First-principles data

According to PET-OMAD-S (machine-learned potential), NiAs-type PtSn in P63/mmc (remark: without LO-TO splitting) has a top optical phonon of 187 cm-1.
According to PBEsol, Zr5Sn3Se in P63/mcm (-0.8% (0001) biaxial strain) has a volume of 21 Å³/atom.
According to LDA, a 2D sheet of InNbS3 (in-plane εxx = εyy = -0.75%) has an energy relative to the unstrained cell of 1.260 meV/atom and a mean in-plane stress, positive in tension of -0.869 N/m.
At the PET-OMat-S (machine-learned potential) level, ordered Mg0.5Cd0.5SnP2 in I-4 shows a bulk modulus of 55 GPa.
According to LDA, Co3Ni2Si10 in R-3m (-4.5% (11-20) biaxial strain) has a calculated band gap of 0.0 eV.
According to PW91, HfTi5C3N3 in Pm (+1.5% [001]/[010] shear strain) has a density of states within about 0.4 eV of the Fermi level of 0.323 states/eV per atom.
According to PBE, Cu3Ni in Pm-3m (remark: doubtful) has a mean Fermi velocity of 4.891 10⁵ m/s.
At the B3LYP level, ordered Cd0.5Hg0.5BrI in P-4m2 (uniaxially strained by -0.5% along [110]) shows a calculated band gap of 2.5 eV.
At the PBEsol level, InGa5As6 in P3m1 (uniaxial [0001] strain of -3%, laterally clamped) shows a lowest optical phonon at the zone centre (negative if imaginary) of 31.25 cm⁻¹.
According to LDA, cubic CsPbI3 (at 1 GPa) has a calculated smallest direct gap of 0.833 eV.
According to PBE+D3(BJ)-ATM, ordered BaHf0.5Zr0.5O3 in P4/mmm has a calculated smallest direct gap of 3.494 eV.
According to PBEsol, ZnCr2O4 in Fd-3m (-1.2% (001) biaxial strain) (remark: not the ground state) has a volume of 10 Å³/atom. In experiments on unstrained ZnCr2O4 (Fd-3m), the volume is 10.32 Å³/atom (298 K, diffraction).